Calculated properties

C2H7N3O2 (P-1, triclinic), at 1 GPa / HISS (remark: doubtful) / hole effective mass m_h* harmonically averaged over directions: 2.884 m0
La6HfNbBi10 (P-31m) / TM (remark: doubtful: it includes the strain energy of another functional's geometry) / formation energy: -0.8 eV per atom
VTeS (P2/m, monoclinic), spins alternating (010) planes / HISS / calculated band gap: 0.0 eV
CaInZnSi2 (I-4m2, tetragonal) / HSE06 hybrid DFT / mean atomic volume: 21 Å³ per atom
Mn2Cd5Ga (Pbam), on the lattice of Mn2Zn5Ga / DFT (PBEsol) / net magnetic moment μ: 0.6 μB per atom
Zr8Co6PdPt (P2/m, monoclinic) / TM / electronic density of states near the Fermi level (within about 0.4 eV): 0.892 states/eV per atom / DOS spin polarization near E_F: 18.31 % / largest local spin magnetic moment μ_spin: 1.367 μB
Sc6NiZn5 (Immm, orthorhombic) / PET-OMat-S (machine-learned potential) / mean atomic volume: 18 Å³ per atom
HfSnS4 (P2/m, monoclinic) / rVV10 / mean atomic volume: 23 Å³ per atom
C2H2N2S2 (Pbca) / HSE06+D3(BJ) / calculated minimum vertical band gap: 3.877 eV
4H-silicon carbide / DFT-LDA / elastic stiffness constant C33: 564.7 GPa / elastic stiffness constant C44: 163.6 GPa / Poisson's ratio ν_H in the Hill approximation: 0.168 / estimated Vickers hardness (empirical correlation): 29.21 GPa / longitudinal sound velocity v_l (polycrystalline): 12.21 km s⁻¹ / S-wave velocity of the polycrystalline material: 7.713 km s⁻¹; vs observed: C33 565 GPa (hexagonal (4H, 6H), single crystal, one value given for both 4H and 6H), C44 163 GPa (4H, 300 K), Poisson's ratio 0.1488 (α (4H reflection used), ceramic, hot isostatically pressed, ground lengthwise, from 4H (2 0 10) reflection, X-ray elastic constants), Knoop hardness 23.98 GPa (4-layer polytype, ceramic, 300 g load, mixed 4H/6H, powder with 1.69 wt% O), longitudinal speed of sound 13.5 km/s (4H); SiC (phase not stated): transverse speed of sound 7.2 km/s (ceramic, armour-grade tile, density 3.155 g/cm3, ultrasonic)
Ge6SSeTe4 (P-3m1, trigonal) / vdW-DF2 / mean atomic volume: 29 Å³ per atom
HfAuF6 (R-3, rhombohedral) / DFT-LDA / calculated band gap: 0.0 eV
Fe3Co (Immm, orthorhombic) / MACE-MPA-0 (machine-learned potential) / bulk elastic modulus: 215 GPa
SrAuZn2Ga (I4mm) / HSE06 hybrid DFT / lowest Γ-point phonon frequency excluding acoustic modes (imaginary reported as negative): 56.05 cm^-1
AuTlI4 (C2/m, monoclinic) / HSE06 hybrid DFT / calculated band gap: 0.9 eV
MnCo4In3 (R-3m, rhombohedral), +1% biaxial strain in the (0001) plane / HSE06 hybrid DFT / net magnetic moment μ: 1.3 μB per atom
ZrNbC2 (P-6m2, hexagonal), at 5 GPa / mBEEF / calculated band gap: 0.0 eV
Rb3OsO4 (I4/mmm, tetragonal) / r2SCAN meta-GGA / net magnetic moment μ: 0.1 μB per atom
Cr2Ir (Fd-3m, cubic) / HSE06 hybrid DFT / electronic density of states near the Fermi level (within about 0.2 eV): 0.473 states/eV per atom
CsSbH (C2/m) / HSE06 hybrid DFT / m_e*: 0.46 m0
YNbN2 (P-6m2, hexagonal) / DFT (PBEsol) / formation energy: -1.5 eV per atom
ZrAuSn (Pnma) / DFT (PBEsol) / electronic density of states near the Fermi level (within about 0.4 eV): 0.453 states/eV per atom
NaAgCo2O3 (C2/c, monoclinic) / PBE+U / length of lattice vector a: 13.21 angstrom / lattice constant b: 10.49 angstrom / lattice parameter c: 5.778 angstrom / β (conventional cell): 114.2 degrees
L10 PtFe, +0.8% biaxial strain in the (001) plane / DFT (PBEsol) (remark: not the ground state) / electronic density of states near the Fermi level (within about 0.4 eV): 1.167 states/eV per atom / largest local spin magnetic moment μ_spin: 2.924 μB / strain energy per atom: 1.398 meV per atom / half-trace of the in-plane stress tensor (compression negative): 2.540 GPa; vs observed: PtFe (P4/mmm): ordered moment 2.8 μB (for Fe, by neutron diffraction, on a bulk sample)